Within DFT (r2SCAN), BeZn3Se4 (Pm) (+1.6% biaxial strain in the (010) plane) is found to have a longest center-to-vertex distance in the Zn coordination polyhedron of 2.511 Å and a strain component in the direction normal to (010) of -1.101 %.
SrPt2Ga3 (P6/mmm) was studied in hybrid DFT (HSE06), where its E_form equals -0.76 eV/atom.
VNi5 (C2/m, no. 12) was studied in DFT (PBEsol), where its E_form equals -0.18 eV/atom.
Cs2Ca2AsP (P4mm, no. 99) was studied in vdW-DF (remark: doubtful), where its directionally averaged hole effective mass (harmonic mean) equals 1.398 m0.
BaMoSbO6 (P312, no. 149) was studied in SevenNet-l3i5 (machine-learned potential), where its mean atomic volume equals 16.3 Å³ per atom.
molybdenum(VI) oxide-II was studied in rVV10, where its lowest optical-branch frequency at the BZ center (negative for an imaginary mode) equals 92.09 cm^-1.
Within r2SCAN+rVV10, 2H-tungsten diselenide is found to have a calculated band gap of 1.09 eV. Measurements on it find a band gap of 1.3 eV (2H, time-resolved ARPES).
CsRbCa2P2 (P4mm) was studied in DFT (r2SCAN), where its calculated minimum vertical band gap equals 2.266 eV.